Q: What does PBEsol give for Ti6Ga2O in Fm-3m (remark: without LO-TO splitting)?
A: The highest zone-center phonon frequency is 517 cm⁻¹.

Task: estimate the HSE06+D3(BJ) result for 1T-niobium(IV) selenide (sheared by +1.8% between the [11-20] and [0001] axes) (remark: without LO-TO splitting).
Answer: highest zone-center phonon frequency 335 cm⁻¹

Q: What does PBEsol give for NaClF2 in P63/mmc (remark: without LO-TO splitting)?
A: The highest zone-center phonon frequency is 602 cm⁻¹.

Q: What does PBEsol give for CsKPb2O3 in C2 (remark: without LO-TO splitting)?
A: The highest zone-center phonon frequency is 572 cm⁻¹.

Task: estimate the PET-OMAD-S (machine-learned potential) result for W2NbSi6 in Fmmm (remark: without LO-TO splitting).
Answer: highest zone-center phonon frequency 397 cm⁻¹

Q: What does PET-MAD-S 1.6 (machine-learned potential) give for HfZrCdAg in P4mm (remark: doubtful: it relaxed to a cell whose proportions differ from the given one's by over 8%; without LO-TO splitting)?
A: The highest zone-center phonon frequency is 169 cm⁻¹.

Q: What does PBEsol give for RuTe2 in Pa-3 (at 3 GPa) (remark: without LO-TO splitting)?
A: The highest zone-center phonon frequency is 247 cm⁻¹.
Measurements on RuTe2 (Pa-3) at ambient pressure find a highest zone-centre phonon of 247 cm⁻¹ (single crystal, 80 K, far-infrared reflectance peak).

Task: estimate the r2SCAN+D3(BJ)-ATM result for NaBC in P63/mmc (+3% (0001) biaxial strain) (remark: without LO-TO splitting).
Answer: highest zone-center phonon frequency 951 cm⁻¹